Calculated properties

| compound | symmetry | theory | result | lab value |
|---|---|---|---|---|
| TcMn$_2$Os(211) surface | P4/mmm | r2SCAN meta-GGA | surface energy 2.7 J m⁻² | - |
| FeNbO4 | C2/m | HSE06 hybrid DFT | theoretical E$_g$^dir 3.83 eV | FeNbO4 (alloy, Pbcn): band gap = 2.08 eV (photoelectrochemical spectral response) |
| HfTi2S6 | P-31m | r2SCAN+rVV10 | r²SCAN fraction of the positive part of CTE(300 K) compensated by modes with γ$_i$ < 0 0.00 %; min. directional CLTE (r2SCAN, 300 K) 13.5 ppm/°C; maximum coefficient of linear thermal expansion in any direction at room temperature (r2SCAN) 23.9 ppm/°C | - |
| SrAlO$_2$F | P2$_1$/m | r2SCAN meta-GGA | crystal density 4.32 g cm⁻³; energy above the convex hull of competing phases 92 meV/atom; E$_{coh}$ per atom 5.91 eV atom⁻¹ | - |
| VCu$_2$Au | P4/mmm | r2SCAN meta-GGA | maximum local magnetic moment 2.44 μ_B; magnetisation μ$_{0M}$ 0.00 T; Fermi-level spin polarization magnitude 0.00 %; energy of the lowest non-ferromagnetic order relative to the ferromagnetic state -10 meV per magnetic atom | - |
| PdSiS$_3$ | Pmma | HSE06 hybrid DFT | theoretical E$_g$^dir 1.70 eV | - |
| CuFeRh$_2$O$_5$ | Cmc2$_1$ | r2SCAN+U+rVV10 | volume per atom 10 A^3/atom | - |
| MnIrGe | Pnma | r2SCAN+rVV10 | volume per atom 15 A^3/atom | - |